{"compound": "L10 MnPd", "system": "(001) biaxial strain, ε = -0.5%", "method": "PET-OMat-S (machine-learned potential)", "remark": "doubtful: it relaxed to a cell whose proportions differ from the given one's by over 8%", "volume [Å³/atom]": 15, "experimental value": "unstrained MnPd (P4/mmm): volume 14.84 Å³/atom (diffraction)"}
{"compound": "zinc-blende BP", "system": "(110) biaxial strain, ε = -3%", "method": "GFN1-xTB (tight binding)", "volume [Å³/atom]": 11, "experimental value": "unstrained BP (F-43m): volume 11.68 Å³/atom (diffraction)"}
{"compound": "Ba1 F6 Si1", "space_group": "Fm3̄m, no. 225", "method": "LDA", "volume [Å³/atom]": 19, "experimental value": "Ba1 F6 Si1 (R-3m): volume 13.08 Å³/atom (diffraction)"}
{"compound": "L12 MnPt3", "space_group": "Pm-3m", "system": "+1.6% biaxial strain in the (110) plane", "method": "r²SCAN", "volume [Å³/atom]": 15, "experimental value": "unstrained MnPt3 (Pm-3m): volume 14.80 Å³/atom (diffraction)"}
{"compound": "YCuIn3", "space_group": "I4mm", "method": "r²SCAN+SOC", "volume [Å³/atom]": 23}
{"compound": "Ag2 Au2 La1", "space_group": "Immm, no. 71", "method": "optB86b-vdW", "volume [Å³/atom]": 21}
{"compound": "Al1 Cu2 Mg8 Zn1", "space_group": "P422, no. 89", "system": "uniaxially strained by -0.5% along [001]", "method": "r²SCAN", "volume [Å³/atom]": 19}
{"compound": "Co1 Ge2 Ni4 Pd1 Pt2 Si2", "space_group": "I4mm, no. 107", "method": "LDA", "volume [Å³/atom]": 12}
{"compound": "Ga1 N1", "space_group": "P4₂/mnm, no. 136", "method": "r²SCAN", "volume [Å³/atom]": 12, "experimental value": "Ga1 N1 (P63mc): volume 11.52 Å³/atom (diffraction)"}
{"compound": "Bi2 Mn1", "space_group": "Pnnm, no. 58", "method": "HSE06", "remark": "not the ground state; doubtful: it relaxed to a cell whose proportions differ from the given one's by over 8%", "volume [Å³/atom]": 28}
{"compound": "Mo1 N6 Nb5", "space_group": "P6̄2m, no. 189", "method": "rMS-RPBEl", "volume [Å³/atom]": 11}
{"compound": "Be1 Cd3 Se2 Te2", "space_group": "Pmm2, no. 25", "method": "SevenNet-l3i5 (machine-learned potential)", "volume [Å³/atom]": 29}
{"compound": "Lu3GaO6", "space_group": "Cmc21", "system": "at 12 GPa", "method": "PBEsol", "volume [Å³/atom]": 12}
{"compound": "La2 Rh1 Se1", "space_group": "R3̄m, no. 166", "method": "MACE-MPA-0 (machine-learned potential)", "volume [Å³/atom]": 28}
{"compound": "Ni6Zn2C", "space_group": "Fm-3m", "method": "HSEsol", "volume [Å³/atom]": 10}
{"compound": "Ge1 Ir1 Si3 V3", "space_group": "R3, no. 146", "method": "r²SCAN", "volume [Å³/atom]": 13}
{"compound": "Rh2 Ta1 Zr1", "space_group": "P4/mmm, no. 123", "method": "PBEsol", "volume [Å³/atom]": 16}
{"compound": "Br1 Ca2 I5 K2", "space_group": "Amm2, no. 38", "method": "mBEEF", "volume [Å³/atom]": 41}
{"compound": "SnGeSi", "space_group": "P3m1", "method": "PET-OMat-S (machine-learned potential)", "volume [Å³/atom]": 27}
{"compound": "Sr2BiI", "space_group": "R-3m", "method": "LDA", "volume [Å³/atom]": 37}
{"compound": "Ag2 B1 Ga1 O4", "space_group": "I4̄, no. 82", "system": "(001) biaxial strain, ε = -0.75%", "method": "MACE-MPA-0+D3(BJ) (machine-learned potential)", "volume [Å³/atom]": 11}
{"compound": "wurtzite BSb", "method": "r²SCAN", "volume [Å³/atom]": 18}
{"compound": "K7NaSe4", "space_group": "P-43m", "method": "PBEsol", "volume [Å³/atom]": 36}
{"compound": "Ba1 N2 Sr1 Zn1", "space_group": "I4mm, no. 107", "method": "PBEsol", "volume [Å³/atom]": 20}
{"compound": "Ca1 F6 Pb1", "space_group": "R3̄, no. 148", "method": "TPSS", "volume [Å³/atom]": 13}
{"compound": "Al2 As1 Ga1 In1 Sb3", "space_group": "Cm, no. 8", "method": "PET-OMat-S (machine-learned potential)", "volume [Å³/atom]": 30}
{"compound": "Si3CGe2", "space_group": "I-4m2", "system": "-2.4% uniaxial strain along [110]", "method": "r²SCAN+rVV10", "volume [Å³/atom]": 17}
{"compound": "Ag2 Al1 Ti1", "space_group": "Cmcm, no. 63", "method": "EAM (force field)", "remark": "doubtful: it relaxed to a cell whose proportions differ from the given one's by over 8%", "volume [Å³/atom]": 17}
{"compound": "C5 Si3 Ti1 W1", "space_group": "P3m1, no. 156", "system": "uniaxially strained by -0.8% along [112̄0]", "method": "HISS", "volume [Å³/atom]": 11}
{"compound": "Hf3RuCd2", "space_group": "P4/mmm", "method": "r²SCAN-L", "volume [Å³/atom]": 20}
{"compound": "Ba2 O6 Sn1 Ti1", "space_group": "Fm3̄m, no. 225", "method": "PET-OMat-S (machine-learned potential)", "volume [Å³/atom]": 14}
{"compound": "Ga3 P1 Sb2", "space_group": "I4̄m2, no. 119", "method": "LDA", "volume [Å³/atom]": 25}